1. Ga$_4$Al$_4$N$_7$As (Pm, No. 6), uniaxial strain ∥ [100]: -1.6%: PBE longest distance from N to its first shell of neighbours 2.030 Å, mean transverse strain 0.416 %
2. Co3Ge2 (P-6m2), +1.5% uniaxial strain along [0001]: PBEsol net magnetic moment 0.39 μB/atom
3. MoWTe$_4$ (C2/m, No. 12): rev-vdW-DF2 formation energy -0.16 eV/atom
4. ScGe$_2$SbS$_5$, ultrathin sheet, +2% uniaxial strain along the shortest lattice vector: PBE energy relative to the unstrained cell 1.620 meV/atom, uniaxial stress, positive in tension 2.462 N/m
5. HgSO$_4$ (F-43m, No. 216): LDA mean electron effective mass 0.47 m_e
6. zinc-blende BP (F-43m, No. 216), under biaxial strain of +0.8% in the (001) plane: PBE static dielectric constant 9.3; vs experimental value: unstrained BP (zincblende, F-43m): static permittivity 11 (300 K)
7. In$_2$AsSb (P-4m2, No. 115): r²SCAN bulk modulus 50 GPa
8. Ga$_2$AlP$_2$As (Imm2, No. 44): GFN1-xTB (tight binding) bulk modulus 65 GPa
9. ZrTiSiGe (Pmmm, No. 47), uniaxial strain ∥ [001]: +2%: r²SCAN density of states within about 0.2 eV of the Fermi level 0.426 states/eV per atom, mean Fermi velocity 4.007 10⁵ m/s
10. TaRu$_2$ (Fd-3m, No. 227): PET-OMAD-S (machine-learned potential) formation energy -0.07 eV/atom
11. Cu$_2$TlS$_2$ (I4/mmm, No. 139): PBE density 6.637 g/cm³, mean distance to the nearest neighbour 2.558 Å, lattice constant a 3.797 Å, lattice constant c 13.73 Å, mean distance from the Cu site to its 4 nearest neighbours 2.355 Å; vs experimental value: a = 3.777, c = 13.379 Å (diffraction)
12. ScInSi2O7 (C2): LDA mean electron effective mass 0.53 m_e
13. Na$_3$CuO$_3$ (P4$_2$/mnm, No. 136), under biaxial strain of -0.75% in the (110) plane: SevenNet-0 (machine-learned potential) volume 13.6 Å³/atom; vs experimental value: unstrained Na3CuO3 (Cmce): volume 12.85 Å³/atom (diffraction)
14. ZrS$_2$ (P-3m1, No. 164), under an applied pressure of 3 GPa: PBE+D3(BJ) elastic constant C13 23.65 GPa, elastic constant C33 91.79 GPa, elastic constant C44 23.85 GPa, Poisson's ratio (Hill average) 0.237
15. Ga$_3$Se$_2$S, ultrathin sheet: PBE+D4 calculated smallest direct gap 2.048 eV
16. TiSi (Cmmm, No. 65), Cmmm starting structure: PBE (remark: doubtful: it includes the strain energy of another functional's geometry) formation energy -0.52 eV/atom; vs experimental value: TiSi (Pnma): formation enthalpy -164.6 kJ/mol (298 K)